Formula & Symmetry & System & Method & Remark & Result & experiment \\
\hline
ScRu2P2 & I4/mmm & - & HSE06 hybrid DFT & - & compression modulus 211 GPa & - \\
trigonal Li$_{3}$LaAs$_{2}$ & P-3m1 & - & HSE06 hybrid DFT & - & lowest optical phonon frequency at Γ (imaginary shown as negative) 106.7 1/cm & - \\
orthorhombic K$_{2}$Na$_{2}$MgZn$_{3}$P$_{4}$ & Fmm2 & - & PET-MAD-S 1.6 (machine-learned potential) & - & polycrystalline transverse sound velocity 2.690 km/s; θ$_{D}$ from elastic constants 318.0 K & - \\
tetragonal Cu$_{3}$Ge & I4/mmm & - & OFR2 & - & density of states within about 0.2 eV of the Fermi energy 0.256 states/eV per atom; mean carrier speed at the Fermi energy 8.544 10⁵ m/s & - \\
Pt3Ni2Au & P4/mmm & at 2.5 GPa & AM05 & - & average volume per atom 13.6 A^3/atom & - \\
tetragonal Al$_{5}$As$_{4}$Sb & I-4m2 & - & DFT (PBEsol) & doubtful & mean clamped-ion dielectric constant 10.26; isotropic average of the lattice thermal conductivity tensor at 300 K 32.54 W/m·K; κ$_{L}$ (⊥ c, 300 K) 38.40 W/m·K; average κ$_{L}$ at 300 K (isotopically pure) 32.77 W/m·K; orientationally averaged refractive index in the long-wavelength limit 3.203 & - \\
trigonal In$_{4}$Al$_{2}$AsSb$_{5}$ & P3m1 & - & PET-MAD-S 1.6 (machine-learned potential) & - & average volume per atom 32.0 A^3/atom & - \\
SrMgPtGe2 & I-4m2 & - & DFT (PBEsol) & - & density of states within about 0.2 eV of the Fermi energy 0.333 states/eV per atom; G$_{H}$ 46.10 GPa; isotropic Young's modulus in the Voigt–Reuss–Hill (VRH) scheme 115.8 GPa; C11 131.8 GPa; C12 39.30 GPa; C13 56.08 GPa & - \\
monoclinic NiCu$_{2}$Sn$_{4}$ & C2/m & +2% uniaxial deformation along [001] & PET-OMat-S (machine-learned potential) & without LO-TO splitting & highest-frequency Γ mode without LO–TO splitting 213 1/cm & - \\
half-Heusler LuNiSb & - & 4 GPa & r2SCAN meta-GGA & without LO-TO splitting & highest-frequency Γ mode without LO–TO splitting 203 1/cm & - \\
Sr4ZnAu & P4/mmm & - & vdW-DF3-opt1 & - & average volume per atom 36.3 A^3/atom & - \\
orthorhombic SnPb$_{3}$C$_{2}$Ge$_{2}$ & Pmm2 & +0.8% isotropic strain within the (001) plane & r2SCAN+SOC & - & average volume per atom 24.3 A^3/atom & - \\
MgZnO2 & P4/mmm & +3% uniaxial strain along [110] & r2SCAN meta-GGA & - & average volume per atom 9.7 A^3/atom & - \\
beta-MoSi2 & P6222 & +2.4% biaxial strain in the (10-10) plane, other dimensions held & DFT (PBEsol) & - & lowest optical phonon frequency at Γ (imaginary shown as negative) 187.8 1/cm & - \\
orthorhombic Sc$_{2}$TiN$_{3}$ & Immm & lattice fixed to that of Sc$_{2}$ZrN$_{3}$ & r2SCAN meta-GGA & - & theoretical band gap E$_{g}$ 0.00 eV & - \\
orthorhombic IBr & Cmcm & lattice fixed to that of ICl & HSE06+D3 & - & average nearest-neighbor distance 2.683 Å; average nearest-neighbor distance at the 2-coordinate Br site 2.683 Å & - \\
cubic BeZn$_{3}$S$_{4}$ & P-43m & - & LC-ωPBE & doubtful: it includes the strain energy of another functional's geometry & ΔH$_{mix}$ relative to ZnS (F-43m) and BeS (F-43m) 20.38 meV per atom & - \\
WTiSe3Te & P3m1 & -4.5% biaxial strain in the (0001) plane & r2SCAN+D3(BJ) & without LO-TO splitting & highest-frequency Γ mode without LO–TO splitting 368 1/cm & - \\
orthorhombic YAgTe$_{2}$ & P2$_{1}$2$_{1}$2$_{1}$ & - & DFT (PBEsol) & without LO-TO splitting & highest-frequency Γ mode without LO–TO splitting 186 1/cm & - \\
tetragonal Ni$_{2}$AuCd & P4/mmm & +1% strain along the [100] axis, no transverse cell relaxation & DFT (PBEsol) & - & density of states within about 0.2 eV of the Fermi energy 0.980 states/eV per atom; mean carrier speed at the Fermi energy 2.873 10⁵ m/s; strain energy per atom 0.984 meV per atom; stress along the uniaxial loading direction (positive for tension) 2.278 GPa & - \\
rhombohedral Na$_{2}$SrPbI$_{6}$ & R3 & - & PBEsol+D3 & - & compression modulus 18 GPa & - \\
monoclinic TiAl$_{7}$ & P2/m & - & TPSS & - & average volume per atom 16.1 A^3/atom & - \\
wurtzite InSb & P63mc & - & HSE12 & - & theoretical minimum direct energy gap 0.626 eV & InSb (ZnS type, F-43m): band gap 0.17 eV (298 K) \\
trigonal Sc$_{3}$C$_{2}$ & P-3m1 & 15 GPa & r2SCAN meta-GGA & without LO-TO splitting & highest-frequency Γ mode without LO–TO splitting 604 1/cm & - \\
tetragonal In$_{5}$AlP$_{6}$ & P-4m2 & - & DFT-LDA & - & average volume per atom 24.0 A^3/atom & - \\
cubic Si & Ia-3 & - & B3PW91 & - & average volume per atom 18.3 A^3/atom & volume 18.26 Å³/atom (diffraction) \\
Zr3PtAl3Si2 & P-62m & - & DFT (PBEsol) & - & density of states within about 0.2 eV of the Fermi energy 0.820 states/eV per atom; G$_{H}$ 51.99 GPa; isotropic Young's modulus in the Voigt–Reuss–Hill (VRH) scheme 138.8 GPa; C11 177.0 GPa; C12 98.89 GPa; C13 130.7 GPa & - \\
TlSe-type InGaTe$_{2}$ & - & - & vdW-DF3-opt1 & - & average volume per atom 29.1 A^3/atom & - \\
Sn3Ge5 & Amm2 & - & r2SCAN meta-GGA & - & lowest optical phonon frequency at Γ (imaginary shown as negative) 45.44 1/cm & - \\
LuSbO4 & P2/c & - & DFT-LDA & doubtful: it includes the strain energy of another functional's geometry & formation energy -2.71 eV per atom & - \\
chalcopyrite MgGeP$_{2}$ & - & - & DFT (PBEsol) & - & G$_{H}$ 30.29 GPa; isotropic Young's modulus in the Voigt–Reuss–Hill (VRH) scheme 79.23 GPa; C11 106.0 GPa; C12 51.08 GPa; C13 57.68 GPa; C33 78.62 GPa & - \\
orthorhombic Sc$_{2}$YN$_{3}$ & Pmmn & - & B1WC & doubtful & theoretical band gap E$_{g}$ 0.84 eV & - \\